We ran Boltzmann equation in PET-MAD, on a structure that the potential relaxed and DFT didn't on Rb₄Cd₅O₇ (C2/c) (temperature: 300) and found that its mean phonon thermal conductivity κph at 300 K from the Peierls-Boltzmann equation with a learned interatomic potential is 0.88 W/(m K), its directionally averaged lattice thermal conductivity κL of the isotopically pure crystal at 300 K from the phonon BTE with an ML potential is 0.88 W/(m K), its avg. phonon linewidth/frequency (300 K, BTE, ML potential) is 5.1 %, its relative coherence contribution to the lattice thermal conductivity at 300 K (BTE, machine-learned potential) is 40 %, its fraction of the scattering of heat-carrying phonons arising from four-phonon (4ph) processes at 300 K in a Boltzmann transport calculation with a machine learning interatomic potential (MLIP) is 11 % and its Λ50 at 300 K (phonon BTE, MLIP) is 3.7 nm.
When CaMgBeSb₂ (P3m1) (temperature: 300, grain: 50) is calculated with Boltzmann equation in PET-MAD, on a structure that the potential relaxed and DFT didn't, the mean phonon thermal conductivity κph at 300 K from the Peierls-Boltzmann equation with a learned interatomic potential is 3.05 W/(m K), the largest principal value of the lattice thermal conductivity tensor at 300 K (machine learning interatomic potential, phonon BTE) is 3.26 W/(m K), the LTC in the most thermally resistive direction at 300 K from the phonon Boltzmann equation with MLIP force constants is 2.63 W/(m K), the highest-to-lowest directional ratio of lattice thermal conductivity κl at 300 K obtained by solving the BTE with a machine learning potential (MLP) is 1.24, the directionally averaged lattice thermal conductivity κL of the isotopically pure crystal at 300 K from the phonon BTE with an ML potential is 3.07 W/(m K) and the avg. phonon linewidth/frequency (300 K, BTE, ML potential) is 3.3 %.
When TiPN3 (Amm2) (temperature: 300) is calculated with Boltzmann equation in PET-MAD, on a structure that the potential relaxed and DFT didn't, the mean phonon thermal conductivity κph at 300 K from the Peierls-Boltzmann equation with a learned interatomic potential is 23.36 W/(m K), the largest principal value of the lattice thermal conductivity tensor at 300 K (machine learning interatomic potential, phonon BTE) is 32.42 W/(m K), the LTC in the most thermally resistive direction at 300 K from the phonon Boltzmann equation with MLIP force constants is 13.75 W/(m K), the highest-to-lowest directional ratio of lattice thermal conductivity κl at 300 K obtained by solving the BTE with a machine learning potential (MLP) is 2.36, the directionally averaged lattice thermal conductivity κL of the isotopically pure crystal at 300 K from the phonon BTE with an ML potential is 23.56 W/(m K) and the avg. phonon linewidth/frequency (300 K, BTE, ML potential) is 1.3 %.
We ran Boltzmann equation in PET-MAD, on a structure that the potential relaxed and DFT didn't on Zn₂Pt₃O₈ (R3̄m) (temperature: 300) and found that its mean phonon thermal conductivity κph at 300 K from the Peierls-Boltzmann equation with a learned interatomic potential is 23.93 W/(m K), its largest principal value of the lattice thermal conductivity tensor at 300 K (machine learning interatomic potential, phonon BTE) is 32.48 W/(m K), its LTC in the most thermally resistive direction at 300 K from the phonon Boltzmann equation with MLIP force constants is 6.83 W/(m K), its highest-to-lowest directional ratio of lattice thermal conductivity κl at 300 K obtained by solving the BTE with a machine learning potential (MLP) is 4.76, its directionally averaged lattice thermal conductivity κL of the isotopically pure crystal at 300 K from the phonon BTE with an ML potential is 24.34 W/(m K) and its avg. phonon linewidth/frequency (300 K, BTE, ML potential) is 1.3 %.
When rhombohedral bismuth(III) telluride (temperature: 300) is calculated with Boltzmann equation in PET-MAD (on a structure that the potential relaxed and DFT didn't), the mean phonon thermal conductivity κph at 300 K from the Peierls-Boltzmann equation with a learned interatomic potential is 1.50 W/(m K), the largest principal value of the lattice thermal conductivity tensor at 300 K (machine learning interatomic potential, phonon BTE) is 2.00 W/(m K), the LTC in the most thermally resistive direction at 300 K from the phonon Boltzmann equation with MLIP force constants is 0.40 W/(m K), the highest-to-lowest directional ratio of lattice thermal conductivity κl at 300 K obtained by solving the BTE with a machine learning potential (MLP) is 4.58, the directionally averaged lattice thermal conductivity κL of the isotopically pure crystal at 300 K from the phonon BTE with an ML potential is 1.50 W/(m K) and the avg. phonon linewidth/frequency (300 K, BTE, ML potential) is 2.6 %. As measured, Bi2Te3 (R-3m) has a thermal conductivity of 1.7 W/(m K) (300 K).
We ran Boltzmann equation in PET-MAD, on a structure that the potential relaxed and DFT didn't on BaCd₂As₂ (P3̄m1) (temperature: 300) and found that its mean phonon thermal conductivity κph at 300 K from the Peierls-Boltzmann equation with a learned interatomic potential is 3.06 W/(m K), its largest principal value of the lattice thermal conductivity tensor at 300 K (machine learning interatomic potential, phonon BTE) is 3.34 W/(m K), its LTC in the most thermally resistive direction at 300 K from the phonon Boltzmann equation with MLIP force constants is 2.50 W/(m K), its highest-to-lowest directional ratio of lattice thermal conductivity κl at 300 K obtained by solving the BTE with a machine learning potential (MLP) is 1.33, its directionally averaged lattice thermal conductivity κL of the isotopically pure crystal at 300 K from the phonon BTE with an ML potential is 3.08 W/(m K) and its avg. phonon linewidth/frequency (300 K, BTE, ML potential) is 3.2 %.
We ran Boltzmann equation in PET-MAD, on a structure that the potential relaxed and DFT didn't on potassium aurate(III) (Pmmm) (temperature: 300) and found that its mean phonon thermal conductivity κph at 300 K from the Peierls-Boltzmann equation with a learned interatomic potential is 11.10 W/(m K), its largest principal value of the lattice thermal conductivity tensor at 300 K (machine learning interatomic potential, phonon BTE) is 28.35 W/(m K), its LTC in the most thermally resistive direction at 300 K from the phonon Boltzmann equation with MLIP force constants is 2.22 W/(m K), its highest-to-lowest directional ratio of lattice thermal conductivity κl at 300 K obtained by solving the BTE with a machine learning potential (MLP) is 12.75, its directionally averaged lattice thermal conductivity κL of the isotopically pure crystal at 300 K from the phonon BTE with an ML potential is 11.15 W/(m K) and its avg. phonon linewidth/frequency (300 K, BTE, ML potential) is 2.2 %.
We ran Boltzmann equation in PET-MAD, on a structure that the potential relaxed and DFT didn't on CsBaBi (P6₃/mmc) (temperature: 300) and found that its mean phonon thermal conductivity κph at 300 K from the Peierls-Boltzmann equation with a learned interatomic potential is 1.15 W/(m K), its largest principal value of the lattice thermal conductivity tensor at 300 K (machine learning interatomic potential, phonon BTE) is 1.25 W/(m K), its LTC in the most thermally resistive direction at 300 K from the phonon Boltzmann equation with MLIP force constants is 1.11 W/(m K), its highest-to-lowest directional ratio of lattice thermal conductivity κl at 300 K obtained by solving the BTE with a machine learning potential (MLP) is 1.12, its directionally averaged lattice thermal conductivity κL of the isotopically pure crystal at 300 K from the phonon BTE with an ML potential is 1.15 W/(m K) and its avg. phonon linewidth/frequency (300 K, BTE, ML potential) is 2.4 %.
We ran Boltzmann equation in PET-MAD, on a structure that the potential relaxed and DFT didn't on Rb₄Al₃Ti₃O₁₂Br (P4̄3n) (temperature: 300) and found that its mean phonon thermal conductivity κph at 300 K from the Peierls-Boltzmann equation with a learned interatomic potential is 1.27 W/(m K), its largest principal value of the lattice thermal conductivity tensor at 300 K (machine learning interatomic potential, phonon BTE) is 1.27 W/(m K), its LTC in the most thermally resistive direction at 300 K from the phonon Boltzmann equation with MLIP force constants is 1.27 W/(m K), its highest-to-lowest directional ratio of lattice thermal conductivity κl at 300 K obtained by solving the BTE with a machine learning potential (MLP) is 1.00, its directionally averaged lattice thermal conductivity κL of the isotopically pure crystal at 300 K from the phonon BTE with an ML potential is 1.27 W/(m K) and its avg. phonon linewidth/frequency (300 K, BTE, ML potential) is 4.5 %.
When beta-platinum(IV) oxide (temperature: 300) is calculated with Boltzmann equation in PET-MAD, on a structure that the potential relaxed and DFT didn't, the mean phonon thermal conductivity κph at 300 K from the Peierls-Boltzmann equation with a learned interatomic potential is 54.20 W/(m K), the largest principal value of the lattice thermal conductivity tensor at 300 K (machine learning interatomic potential, phonon BTE) is 76.75 W/(m K), the LTC in the most thermally resistive direction at 300 K from the phonon Boltzmann equation with MLIP force constants is 42.62 W/(m K), the highest-to-lowest directional ratio of lattice thermal conductivity κl at 300 K obtained by solving the BTE with a machine learning potential (MLP) is 1.80, the directionally averaged lattice thermal conductivity κL of the isotopically pure crystal at 300 K from the phonon BTE with an ML potential is 55.06 W/(m K) and the avg. phonon linewidth/frequency (300 K, BTE, ML potential) is 0.5 %.
When lithium carbodiimide (I4/mmm) (temperature: 300) is calculated with Boltzmann equation in PET-MAD (on a structure that the potential relaxed and DFT didn't), the mean phonon thermal conductivity κph at 300 K from the Peierls-Boltzmann equation with a learned interatomic potential is 15.40 W/(m K), the largest principal value of the lattice thermal conductivity tensor at 300 K (machine learning interatomic potential, phonon BTE) is 17.50 W/(m K), the LTC in the most thermally resistive direction at 300 K from the phonon Boltzmann equation with MLIP force constants is 11.1 W/(m K), the highest-to-lowest directional ratio of lattice thermal conductivity κl at 300 K obtained by solving the BTE with a machine learning potential (MLP) is 1.58, the directionally averaged lattice thermal conductivity κL of the isotopically pure crystal at 300 K from the phonon BTE with an ML potential is 15.70 W/(m K) and the avg. phonon linewidth/frequency (300 K, BTE, ML potential) is 1.7 %.
When KLuO₂ (R3̄m) (temperature: 300) is calculated with Boltzmann equation in PET-MAD, on a structure that the potential relaxed and DFT didn't, the mean phonon thermal conductivity κph at 300 K from the Peierls-Boltzmann equation with a learned interatomic potential is 9.38 W/(m K), the largest principal value of the lattice thermal conductivity tensor at 300 K (machine learning interatomic potential, phonon BTE) is 11.89 W/(m K), the LTC in the most thermally resistive direction at 300 K from the phonon Boltzmann equation with MLIP force constants is 4.36 W/(m K), the highest-to-lowest directional ratio of lattice thermal conductivity κl at 300 K obtained by solving the BTE with a machine learning potential (MLP) is 2.73, the directionally averaged lattice thermal conductivity κL of the isotopically pure crystal at 300 K from the phonon BTE with an ML potential is 9.42 W/(m K) and the avg. phonon linewidth/frequency (300 K, BTE, ML potential) is 2.2 %.